DFT results

B3NP2 (space group P3m1)
functional: HSE06@PBE
calculated minimum vertical band gap: 1.437 eV

Al3InN4 (space group Pm-3m)
functional: HSE06 hybrid DFT
calculated minimum vertical band gap: 4.515 eV

AlGaO3 (space group R-3)
functional: HSE06 hybrid DFT
calculated minimum vertical band gap: 5.659 eV
experiment: AlGaO3 (alloy, R-3c): band gap 6.45 eV (film, XPS energy-loss onset)

Zr2Se3Te (space group P3m1)
functional: r2SCAN meta-GGA
remark: doubtful: the gap is so narrow that the bands may be crossed or inverted
calculated minimum vertical band gap: 0.590 eV

ordered W0.5Mo0.5S2 (space group P-6m2)
functional: HSE06@PBE
calculated minimum vertical band gap: 2.090 eV
experiment: W0.5Mo0.5S2 (alloy, 2H, P63/mmc): smallest direct gap 1.94 eV (80 K, reflectance spectroscopy)

ordered Zn0.5Hg0.5S0.5Se0.5 (space group R3m)
functional: HSE06 hybrid DFT
calculated minimum vertical band gap: 1.275 eV

GeBiSbTe4 (space group R3m), -1.6% (0001) biaxial strain
functional: DFT-LDA
remark: doubtful: the gap is so narrow that the bands may be crossed or inverted
calculated minimum vertical band gap: 0.118 eV
experiment: unstrained GeBiSbTe4 (trigonal, R-3m): band gap 0.2 eV

BN (space group P63/mmc)
functional: HSE06@PBE
calculated minimum vertical band gap: 4.924 eV
experiment: BN (hexagonal (h-BN), P63/mmc): smallest direct gap 6.4 eV (film, 300 K, photocurrent spectroscopy)